DFT results

AFQMC run on Mg3NP in Pm-3m finished: atomization energy per atom = 3.502 eV per atom
AFQMC run on BaSrH3Br in C2/m finished: atomization energy per atom = 3.123 eV per atom
AFQMC run on SrCa2Te3 in Immm finished: atomization energy per atom = 4.009 eV per atom
AFQMC run on Zn2SiO4 in I-42m finished: atomization energy per atom = 4.941 eV per atom
AFQMC run on rock-salt NaF in Fm-3m finished: atomization energy per atom = 4.018 eV per atom; vs experiment: cohesive energy = 760 kJ/mol, or 3.94 eV per atom (atomization energy of the solid, per formula unit)
AFQMC run on cesium triiodide (CsI3) in R-3m finished: atomization energy per atom = 2.157 eV per atom
AFQMC run on Al3BAs4 in Pmm2 finished: atomization energy per atom = 3.955 eV per atom
AFQMC run on KAuC2 in P4/mmm finished: atomization energy per atom = 4.723 eV per atom
AFQMC run on Se2O in C2 finished: atomization energy per atom = 2.776 eV per atom
AFQMC run on Mg2AsN3 in Cmc2_1 finished: atomization energy per atom = 4.145 eV per atom
AFQMC run on RbNa2SbO4 in I-42m finished: atomization energy per atom = 3.856 eV per atom
AFQMC run on AlSiCN in P3m1 finished: atomization energy per atom = 6.124 eV per atom
AFQMC run on RbAlS2 in Ama2 finished: atomization energy per atom = 4.104 eV per atom
AFQMC run on cubic strontium fluoride, initial structure: Pnma (remark: doubtful: a label or description may not fit the structure that was computed) finished: atomization energy per atom = 5.369 eV per atom; vs experiment: cohesive energy = 5.28 eV per atom (heats of formation)
AFQMC run on Sr2SeH2 in I4/mmm finished: atomization energy per atom = 3.413 eV per atom
AFQMC run on NiAs-type MgS in P63/mmc finished: atomization energy per atom = 4.002 eV per atom; vs experiment: MgS (Fm-3m): cohesive energy = 4.04 eV per atom (with the zero-point energy taken out)
AFQMC run on NaKH2 in R3m finished: atomization energy per atom = 1.873 eV per atom
AFQMC run on Ca2TeF2 in Fmmm finished: atomization energy per atom = 4.815 eV per atom
AFQMC run on CaTlSeCl in R3m finished: atomization energy per atom = 3.776 eV per atom
AFQMC run on Mg4AsPN6 in Cm finished: atomization energy per atom = 4.396 eV per atom
AFQMC run on bromosilane (SiH3Br) in Pmn2_1 finished: atomization energy per atom = 2.894 eV per atom
AFQMC run on RbLi2F3 in I4/mmm finished: atomization energy per atom = 4.220 eV per atom
AFQMC run on SbAlO2S in P4mm finished: atomization energy per atom = 4.736 eV per atom
AFQMC run on NaHF2 in R-3m finished: atomization energy per atom = 3.732 eV per atom
AFQMC run on Se2S in C2 finished: atomization energy per atom = 2.702 eV per atom
AFQMC run on beryllium phosphide (Be3P2) in P6_3/mmc finished: atomization energy per atom = 3.691 eV per atom
AFQMC run on wurtzite aluminum arsenide in P6_3mc finished: atomization energy per atom = 3.900 eV per atom; vs experiment: AlAs (zincblende, F-43m): cohesive energy = 774 kJ/mol (298 K, atomization enthalpy from thermochemical data)
AFQMC run on KClF2 in R-3m finished: atomization energy per atom = 2.717 eV per atom
AFQMC run on B3As2Sb in P-4m2 finished: atomization energy per atom = 4.407 eV per atom
AFQMC run on HgGaTeI in P3m1 finished: atomization energy per atom = 2.165 eV per atom
AFQMC run on InPSSe3 in P1 finished: atomization energy per atom = 3.193 eV per atom
AFQMC run on H2Cd2O3 in P-3m1 finished: atomization energy per atom = 3.263 eV per atom